At the DFT-LDA level, ZrMg3 [Pm-3m] shows a volume per atom of 20.7 Å³/atom.
According to DFT (PBEsol), GeSi2O6 [C222] (+3% uniaxial strain along [001]) has a calculated band-gap energy of 4.47 eV.
According to PET-MAD-S 1.6 (machine-learned potential), Sn2Sb2Te5 [P-1] (P-1 order with 50% unlike pairs) has a transverse elastic wave velocity in the polycrystal of 1.748 km s⁻¹ and a Debye characteristic temperature from elastic data of 176.9 K.
At the AM05 level, Si8C3Ge5 [Cm] (+2.4% biaxial strain in the (001) plane) shows a DOS near EF (about ±0.4 eV) of 0.142 states/eV per atom.
At the DFT-LDA level, Sn7Ge3Si6 [Pm] (-1.5% biaxial strain in the (010) plane) shows a calculated band-gap energy of 0.00 eV.
At the optB88-vdW level, Hf2ZrS6 [C2/m] (-3% biaxial strain in the (001) plane) shows a calculated Eg (direct) of 0.654 eV.
At the DFT (r2SCAN) level, Pt6TaGeSi [P-6] (remark: doubtful: it includes the strain energy of another functional's geometry) shows a formation enthalpy of -0.44 eV/atom.
According to DFT (PBEsol), lithium metaantimonate [R-3] has a lowest q = 0 optical phonon frequency ν_opt (minus sign if imaginary) of 137.9 1/cm, an ε∞ (isotropic average) of 3.656, a polarization-averaged long-wavelength refractive index of 1.912 and a refractive index difference ne − no of -0.213.
According to PBE+D3, wurtzite InSb [P63mc] (+2.4% uniaxial strain along [1-100], other dimensions held) has a lowest q = 0 optical phonon frequency ν_opt (minus sign if imaginary) of 23.68 1/cm.
According to DFT (PBE), NbZr2CN2 [P3m1] has a formation enthalpy of -1.34 eV/atom.
At the SevenNet-0 (machine-learned potential) level, hafnium zirconate [P-4m2] (remark: without LO-TO splitting) shows a highest-frequency Γ mode without LO–TO splitting of 630 1/cm.
At the HSE06@PBE level, Ba2HfO4 [I4/mmm] (-1% uniaxial strain along [001]) shows a calculated band-gap energy of 4.99 eV.
According to DFT (PBE), dhcp aluminium has a lowest q = 0 optical phonon frequency ν_opt (minus sign if imaginary) of 79.37 1/cm.
At the MACE-MPA-0 (machine-learned potential) level, manganous sulfide [R-3m] shows a G_VRH of 33.08 GPa, a Young's modulus (Voigt–Reuss–Hill average) of 82.39 GPa, a Poisson's ratio from the Hill-averaged bulk and shear moduli of 0.245, a polycrystalline longitudinal elastic wave velocity vl of 4.767 km s⁻¹, a transverse elastic wave velocity in the polycrystal of 2.770 km s⁻¹ and a Debye characteristic temperature from elastic data of 357.6 K. In the lab, MnS (NaCl structure, Fm-3m) shows a Debye temperature of 420 K (from elastic constants, from measured elastic constants).
According to DFT (r2SCAN), LaAu2Si2 [I4/mmm] (-1% biaxial strain in the (001) plane) has a volume per atom of 19.4 Å³/atom. In the lab, unstrained LaAu2Si2 (I4/mmm) shows a volume of 19.15 Å³/atom (diffraction).
According to WC, lanthanum lutetium oxide [P3m1] has an average electron effective mass of 1.15 mₑ.
According to SevenNet-0 (machine-learned potential), AgHgAsS3 [Cc] (+1.6% biaxial strain in the (010) plane, other dimensions held) has a total energy per atom referenced to zero strain of 1.756 meV atom⁻¹ and a mean in-plane normal stress in the tension-positive convention of 0.708 GPa.
At the DFT (PBE) level, Ga4PAs3 [I-42m] shows a formation enthalpy of -0.37 eV/atom.
According to PET-OMat-S (machine-learned potential), wurtzite CuCl [P63mc] has a lowest q = 0 optical phonon frequency ν_opt (minus sign if imaginary) of 34.25 1/cm.
According to DFT (PBE), a sheet of TiSn2Se6 (+3% uniaxial strain along a shortest lattice vector, other dimensions held) has a mean NN distance of 2.667 angstrom, a distance between the outermost atomic planes of 3.166 angstrom, a minimum first-shell coordination distance d_min of Sn of 2.723 angstrom and a distance from Sn to its farthest first-shell neighbor of 2.781 angstrom.
At the DFT (r2SCAN) level, Cs2CuPBr6 [P4/mmm] shows a formation enthalpy of -1.12 eV/atom.
At the GW (G0W0@PBE) level, Mo2S3Se [P3m1] (-2% uniaxial strain along [0001]) (remark: doubtful) shows a calculated band-gap energy of 0.92 eV. In the lab, Mo2S3Se (alloy, P63/mmc) shows an optical gap of 1.79 eV (1 layer, photoluminescence).
At the DFT (PBEsol) level, CdMnGeO4 [Imma] (-1.2% biaxial strain in the (001) plane) shows a maximum atom-resolved spin moment of 3.845 μ_B, a total energy per atom referenced to zero strain of 1.987 meV atom⁻¹ and a mean in-plane normal stress in the tension-positive convention of -2.025 GPa.
At the MACE-MPA-0 (machine-learned potential) level, scheelite lanthanum orthoniobate shows a volume per atom of 14.5 Å³/atom. Experimentally, LaNbO4 (C2/c) has a volume of 13.95 Å³/atom (diffraction).